Computed values

crystal & symmetry & system & theory & remark & maximum zone-center phonon frequency (no LO-TO splitting) [1/cm] & measured \\
\hline
B1 CsBr & - & - & PBEsol & without LO-TO splitting & 72 & CsBr (Pm-3m): highest zone-centre phonon = 76.39 cm⁻¹ (measured phonon dispersion) \\
ScMgSe₂I & #119 & at 6 GPa & PET-OMAD-S+D3(BJ) (machine-learned potential) & without LO-TO splitting & 361 & - \\
Sc₂BiLaO₆ & #121 & - & MACE-MPA-0 (machine-learned potential) & without LO-TO splitting & 718 & - \\
4H-Ge & P63/mmc & - & GFN1-xTB (tight binding) & without LO-TO splitting & 228 & Ge (diamond type, Fd-3m): highest zone-centre phonon = 301 cm⁻¹ (Raman scattering) \\
antifluorite Mg₂Ge & - & - & vdW-DF2 & without LO-TO splitting & 269 & - \\
Zn₄SnSeTe₄ & #160 & - & PET-OMAD-S (machine-learned potential) & without LO-TO splitting & 188 & - \\
hexagonal Li₃P & - & +1% biaxial strain in the (0001) plane & CHGNet 0.3.0 (machine-learned potential) & without LO-TO splitting & 426 & - \\
K₂SiBrI₅ & #107 & - & r²SCAN & without LO-TO splitting & 317 & - \\
PtAg2Au3 & P4mm & - & EAM (force field) & without LO-TO splitting & 163 & - \\
MoSeTe & P-6m2 & - & SevenNet-l3i5+D3(BJ) (machine-learned potential) & without LO-TO splitting & 325 & - \\
SnSi₄C₅ & #82 & - & PBEsol & without LO-TO splitting & 816 & - \\
Au₈S & #216 & - & PET-OMAD-S (machine-learned potential) & without LO-TO splitting & 447 & - \\
Zn₂Hg₂S₃Se & #156 & - & PBE & without LO-TO splitting & 310 & - \\
1T-HfSe₂ & - & -1.5% biaxial strain in the (0001) plane & LDA & without LO-TO splitting & 227 & - \\
BN & #216 & +3% uniaxial strain along [111] & PBE+D4 & without LO-TO splitting & 1045 & unstrained BN (zinc blende (cubic), F-43m): highest zone-centre phonon = 1056 cm⁻¹ (Raman scattering) \\
CdPbF₄ & #123 & - & PBE & without LO-TO splitting & 352 & - \\
GaInSe₂ & - & 2D form & LDA & without LO-TO splitting & 279 & - \\
B2 FeCo & - & - & WC & without LO-TO splitting & 255 & - \\
Na₃InSe₂ & #47 & - & r²SCAN & without LO-TO splitting & 283 & - \\
LaSbTi₂O₆ & #146 & - & PET-OMat-S (machine-learned potential) & without LO-TO splitting & 560 & - \\
WZ InP & - & +4.5% shear strain between [11-20] and [1-100] & PET-OMat-S (machine-learned potential) & without LO-TO splitting & 312 & unstrained InP (zinc blende (B3), F-43m): highest zone-centre phonon = 306.9 cm⁻¹ (confocal micro-Raman) \\
Cu₂Sc & #191 & at 3 GPa & SevenNet-0 (machine-learned potential) & without LO-TO splitting & 230 & - \\
GaN & #187 & - & r2SCAN+rVV10 & without LO-TO splitting & 740 & GaN (F-43m): highest zone-centre phonon = 552 cm⁻¹ \\
NiCl₂ & - & 2D form, +2.4% biaxial strain in its plane & PBE & without LO-TO splitting & 254 & - \\
MgGeN₂ & #156 & at 8 GPa & PET-OMat-S (machine-learned potential) & without LO-TO splitting & 823 & - \\
AlInN₂ & #166 & +1% biaxial strain in the (0001) plane & PBEsol & without LO-TO splitting & 594 & - \\
Al₂GaInP₄ & #156 & +1.5% biaxial strain in the (0001) plane & GFN1-xTB (tight binding) & without LO-TO splitting & 388 & - \\
sobolevskite (BiPd) & - & on the lattice of PdTe & PET-OMat-S (machine-learned potential) & without LO-TO splitting & 179 & - \\
Pt₂P & #129 & - & SevenNet-l3i5 (machine-learned potential) & doubtful: it relaxed to a cell whose proportions differ from the given one's by over 8%; without LO-TO splitting & 418 & - \\
W₂Se₃S & - & 2D form, +1% biaxial strain in its plane & Stillinger-Weber (force field) & without LO-TO splitting & 456 & - \\
MoWSe₄ & - & 2D form & PBE & without LO-TO splitting & 331 & - \\
RbNi2As2 & I4/mmm & - & SevenNet-0 (machine-learned potential) & doubtful: it relaxed to a cell whose proportions differ from the given one's by over 8%; without LO-TO splitting & 250 & - \\